DFT results

* CoNiSi4(001) surface (space group C2/m), 6.4 Å thick film: DFT (LDA) calculated band gap 0.0 eV
* orthorhombic InS (space group Pnnm), (010) surface, 21.3 Å film: DFT-PBEsol surface energy per unit area 0.8 J/m2
* NaSbTe2 (space group R-3m): PET-OMat-S+D3(BJ) (machine-learned potential) atomic volume 30 Å³/atom
* ordered RuGe0.75Si0.25 (space group R3), Ge_Si^{×} center, 32 atoms per supercell: HSE06@PBE calculated largest eigenvalue gap in the neighborhood of the Fermi level 0.417 eV, calculated E_LUMO − E_HOMO 0.417 eV
* Hf2Nb2CN3 (space group Pm): DFT-PBEsol unit cell dimension a 5.473 Å, cell length b 3.149 Å, unit-cell parameter c 5.481 Å
* TlIn(11-20) surface (space group R-3m), 8.7 Å thick film: DFT-PBE surface energy per unit area 0.3 J/m2
* rhombohedral CdSnO3(11-20) surface, 8.2 Å thick film: DFT-PBEsol ionization potential 6.9 eV
* HfMo(010) surface (space group Cmmm), 9.8 Å thick film: optB86b-vdW (remark: doubtful: it includes the strain energy of another functional's geometry) surface energy per unit area 1.9 J/m2
* SnO2, P substituting for O in a sheet, 7.14% P: HSE06@PBE (remark: doubtful) ionization potential 7.7 eV
* La4Mn3Co5Ge4 (space group R3m): DFT (LDA) electronic DOS in a window of about ±0.4 eV centered on the Fermi energy 0.875 states/eV per atom, degree of spin polarisation around E_F -2.24 %, highest spin magnetic moment among all atomic sites 1.711 μ_B, ΔE_mix vs. R-3m LaCo2Ge and R-3m LaMn2Ge 20.38 meV atom⁻¹
* cubic SrTiO3: DFT-PBEsol atomic volume 12 Å³/atom [measured: volume 11.91 Å³/atom (diffraction)]
* ordered In0.4Ga0.2Al0.4As (space group Cm), Si_As center (next to 1 Al and 3 In), 1 of 15 replaced: DFT-PBE (remark: doubtful) ΔE_sub 1.5 eV
* ordered Cd0.5Hg0.5Te(110) surface (space group Pmc2_1), 11.9 Å thick film: r²SCAN+D4 ionization potential 5.3 eV
* SnSi2Ge3(010) surface (space group Imm2), 12.1-Å-thick slab passivated with hydrogen: DFT-PBE ionization potential 4.2 eV
* beta-NaS (space group P63/mmc), neutral Na vacancy (site 2 of 2), 32-atom cell, Na-rich: DFT (r2SCAN) formation enthalpy 2.7 eV
* Zr2N (space group P42/mnm), (001) surface, 8.2 Å film: DFT-PBEsol surface energy per unit area 2.5 J/m2